BLYP predicts that Sn2GeSeTe2 (space group P-3m1, No. 164) has an incompressibility of 37 GPa.
LDA predicts that LiNa3Br4 (space group P-43m, No. 215) has a harmonic average of the effective mass of holes over crystal directions of 1.486 m0.
AM05 predicts that CdMnO2 (space group R-3m) (+1.2% biaxial strain in the (0001) plane) has a mean carrier speed at the Fermi energy of 2.450 10⁵ m/s and a maximum atom-resolved spin moment of 4.131 μ_B.
RPBE predicts that 2H-SiGe (remark: doubtful: it includes the strain energy of another functional's geometry) has a structural energy difference relative to the R-3m form of 23.67 meV per atom.
HSE06 gives FeRuTe2Se2 (space group P2/m, No. 10) ((100) biaxial strain, ε = +1.5%) (remark: doubtful) a computed VBM–CBM gap of 0.71 eV.
LDA predicts that InSbNAs (space group P3m1) has a volume of 21.8 A^3/atom.
PBE+D3 predicts that CuLaSTe (space group P21/c, No. 14) ((010) biaxial strain, ε = -1.5%) has an electron band mass of 0.25 m0.
PBE predicts that MgHfSi2O7 (space group C2) (-2.4% biaxial strain in the (010) plane) has a strain energy of 9.950 meV per atom and an average in-plane normal stress (+ tensile, − compressive) of -5.663 GPa.
PBEsol gives Ca2MoFeSi2 (space group P-4m2) (at 1.5 GPa) a unit cell dimension a of 3.906 angstrom, a cell length c of 7.497 angstrom, a density of 4.184 g cm⁻³, a mean nearest-neighbour (NN) spacing of 2.634 angstrom, a shortest Ca–neighbor distance in the first coordination shell of 2.946 angstrom and a largest Ca–ligand distance in the first coordination shell of 3.213 angstrom.
In the lab, SnO (P4/nmm) shows a volume of 17.46 Å³/atom (diffraction). optB86b-vdW predicts that SnO (space group Pmn21, No. 31) has a volume of 18.6 A^3/atom.
r2SCAN gives ZnMg2Si2 (space group P2/c, No. 13) (remark: doubtful) a density of states N(E) averaged over approximately EF ± 0.2 eV of 0.151 states/eV per atom.
LDA gives orthorhombic Mo2C ((001) biaxial strain, ε = -1%) a density of states N(E) averaged over approximately EF ± 0.4 eV of 0.537 states/eV per atom, a strain energy of 4.527 meV per atom and an average in-plane normal stress (+ tensile, − compressive) of -6.223 GPa.
PBEsol gives AlGaW6 (space group Pm-3, No. 200) a density of 16.38 g cm⁻³, a mean nearest-neighbour (NN) spacing of 2.548 angstrom, a unit cell dimension a of 4.955 angstrom and a mean bond length between the W site and its 14 nearest neighbours of 2.879 angstrom.
PBEsol predicts that SmOCl (space group P4/nmm) (-0.8% biaxial strain in the (110) plane) has a magnetic moment of 1.67 Bohr magnetons per atom.
PBE gives Ag5Zr (space group F-43m, No. 216) a density of states N(E) averaged over approximately EF ± 0.2 eV of 0.651 states/eV per atom.
PET-MAD-S 1.6 (machine-learned potential) predicts that Al2InAs3 (space group P3m1, No. 156) (at the lattice parameters of GaAl2As3) has an incompressibility of 87 GPa.
rev-vdW-DF2 gives InSc3N4 (space group C2/m, No. 12) a computed smallest direct gap of 1.459 eV.
As measured, unstrained AlPO4 (phase not stated) has an optical gap of 8.1 eV. PBE predicts that AlPO4 (space group P3121, No. 152) (at the lattice parameters of AlAsO4) has a computed VBM–CBM gap of 5.45 eV.
In experiments on unstrained Al2O3 (corundum, R-3c), the highest zone-centre phonon is 751 cm⁻¹ (ceramic, Raman backscattering). PBE+D3(BJ) predicts that Al2O3 (space group R-3) (+2% uniaxial strain along [0001], other dimensions held) (remark: without LO-TO splitting) has a highest-frequency Γ mode without LO–TO splitting of 713 cm⁻¹.
Experimentally, ZrCaO3 (Pm-3m) has a volume of 12.99 Å³/atom (diffraction). PBE gives cubic ZrCaO3 (space group Pm-3m, No. 221) (relaxed from Pm-3m) a volume of 14.2 A^3/atom.
PET-OMat-S (machine-learned potential) predicts that Bi2PbBa2 (space group Cmc21, No. 36) (remark: without LO-TO splitting) has a highest-frequency Γ mode without LO–TO splitting of 99 cm⁻¹.
PBEsol gives alpha-quartz SiO2 (space group P3221, No. 154) (uniaxial strain ε = -1% along [11-20]) a mean lateral strain ε_lat of 0.113 %.
PBE predicts that Ni12Pr2As7 (space group P-6, No. 174) has a formation energy of -0.52 eV per atom.
In the lab, Al2SiO5 (Pnma) shows a formation enthalpy of -2584 kJ/mol, or -3.3482 eV/atom (sillimanite, 298 K, optimised to fit calorimetry and reversal experiments, calorimetry plus phase equilibria). SevenNet-0 (machine-learned potential) gives sillimanite (Al2SiO5) (space group Pnma) a formation energy of -2.97 eV per atom.
PBE gives B2 RuSi (uniaxial strain ε = -3% along [110]) a volume of 12.6 A^3/atom.
B3LYP predicts that ZnCsCl3 (space group R-3m, No. 166) has a computed smallest direct gap of 4.995 eV.
optB88-vdW predicts that MoSSe (space group P3m1, No. 156) (at the lattice parameters of HfSSe) (remark: doubtful) has a density of states N(E) averaged over approximately EF ± 0.2 eV of 0.730 states/eV per atom.
PBE predicts that Al4Ga2AsPSb4 (space group P3m1, No. 156) ((0001) biaxial strain, ε = -1.6%) (remark: doubtful: the gap is so narrow that the bands may be crossed or inverted) has a computed smallest direct gap of 0.117 eV.
In the lab, unstrained Si3N4 (γ, spinel, Fd-3m) shows a band gap of 5.05 eV. HSE06@PBE gives β-Si3N4 (+2.25% biaxial strain in (0001), no Poisson relaxation) a computed smallest direct gap of 5.910 eV.
PBE predicts that CdCoO2 (space group R-3m) has a computed VBM–CBM gap of 0.00 eV.
rSCAN predicts that IrVSi (space group F-43m, No. 216) has an electron band mass of 0.38 m0.
PBE gives Sn3SiO8 (space group Cmmm, No. 65) (uniaxial ε_[001] = +3%, ε⊥ = 0) a mean nearest-neighbour (NN) spacing of 1.949 angstrom, a shortest O–neighbor distance in the first coordination shell of 1.863 angstrom and a largest O–ligand distance in the first coordination shell of 2.100 angstrom.